With HSE06 hybrid DFT, we obtain for SrCoRuO5 in C2/c a computed VBM–CBM gap of 1.61 eV.
With r²SCAN+rVV10, we obtain for the (213) surface of Cu3AsTe4 in I-42m, #121 a surface energy γ of 0.48 J m-2.
With r2SCAN meta-GGA, we obtain for the (131) surface of Ta2VC3 in C2/m, #12 a surface energy γ of 1.57 J m-2.
With r2SCAN meta-GGA, we obtain for PtPbSb in P2/m, #10 an E_form of -0.37 eV atom⁻¹.
With r2SCAN meta-GGA, we obtain for Zr2Ir3Si4 in Cmce, #64 an elongation of the crystal's equilibrium form of 1, an equilibrium morphology flatness of 1.06, a relative area of the most exposed facet family in the Wulff construction of 28 %, a mean surface energy of the equilibrium morphology of 1.931 J m-2, a formation energy of a 5 nm nanoparticle of -0.756 eV atom⁻¹ and an equilibrium morphology sphericity of 0.95.
With r²SCAN, against HSE06's band edges, we obtain for Ta on Sc's site in ScGaO3 in P63cm an energy separation between the deepest defect level and the nearest band edge of 0.89 eV.
Calculations on HfPd4Au4 in I4/mmm, #139 with r2SCAN meta-GGA yield a magnetic moment of 0.00 Bohr magnetons per atom.
Calculations on OsAl31Sb8As24 in Cm with r²SCAN+rVV10 yield a maximum magnetic moment on an individual atom of 0.37 Bohr magnetons, a saturation magnetic polarisation Js of 0.00 T and an E(lowest non-FM order) − E(FM) of -6 meV per magnetic atom.
Calculations on CdHf4N3 in P6_3/mmc, #194 with r2SCAN meta-GGA yield an E_form of -1.45 eV atom⁻¹.
Calculations on K2CN2 in C2/m, #12 with HSE06 hybrid DFT yield a computed VBM–CBM gap of 4.62 eV.
In the lab, BaAg2S2 (P-3m1) shows a volume of 23.97 Å³/atom (diffraction). With r²SCAN+rVV10, we obtain for BaAg2S2 in P-3m1, #164 (spin polarisation off) a mean atomic volume of 23.6 Å3/atom.
Calculations on the (100) surface of Ga5As3Te3 in Pmm2, #25 with r2SCAN meta-GGA yield a surface energy γ of 0.49 J m-2.
Calculations on Cd3Te2Se in Cc with r²SCAN+rVV10 yield a magnetic moment of 0.00 Bohr magnetons per atom.
When P2O5 (Fdd2) is measured, the volume is 12.45 Å³/atom (diffraction). Calculations on P2O5 in Fdd2 (no spin) with r2SCAN meta-GGA yield a mean atomic volume of 12.7 Å3/atom.
With HSE06 hybrid DFT, we obtain for Ga2Ge2O7 in C2/c a computed Eg (direct) of 4.73 eV, a computed band-gap energy (incl. SOC) of 4.73 eV, a density of 4.92 g/cm³ and an E_hull (compound itself excluded from the hull) of 14 meV atom⁻¹.
Calculations on the (110) surface of B2 SrCd with r2SCAN meta-GGA yield a surface energy γ of 0.56 J m-2.